Calculated properties

Crystal	Space group	Case	Method	Remark	Computed band gap [eV]	measured
ordered K₂Si₀.₅Ge₀.₅P₂	I222	uniaxial strain ∥ [001]: +1%	MGGAC	-	1.82	-
TiZn₂Sb	I-4m2	lattice parameters set to ZrZn₂Sb values	OFR2	-	0.00	-
15R-silicon carbide	-	biaxial ε_∥ = -0.8%, (11-20) plane	DFT (PBEsol)	-	1.75	unstrained SiC (15R, R3m): band gap = 3.0 eV (indirect)
InB₃As₂SbP	Pm	-	HISS	-	0.00	-
ZnNi₂In	P4/mmm	-	PBEsol+DMFT	-	0.00	-
Mg₃Cu₂In	P4/mmm	biaxial ε_∥ = -1.5%, (001) plane	PBEsol+SOC	-	0.00	-
ordered Sn₂.₅Ge₀.₅SiC	Cm	-	HSE06 hybrid DFT	-	0.00	-
CaAl₂B₂O₇	R32	at p = 2 GPa	HSE06 hybrid DFT	-	6.57	-
K₂NaAgF₆	Fm-3m	lattice parameters set to K₂NaCuF₆ values	HSE06 hybrid DFT	doubtful: a missing or small moment may come from starting with too little spin, or none	0.00	-
TiCuB	Cmcm	under biaxial strain of -2.25% in the (001) plane, other dimensions fixed	HSE06 hybrid DFT	-	0.00	-
Cs₂FeCdC₆N₆	Fm-3m	at p = 8 GPa	DFT (PBEsol)	-	4.65	-
SrCu₂O₂	I4₁/amd	+1.6% [110] uniaxial strain, lateral dimensions fixed	HSE06 hybrid DFT	-	3.19	unstrained SrCu2O2 (I41/amd): band gap = 3.3 eV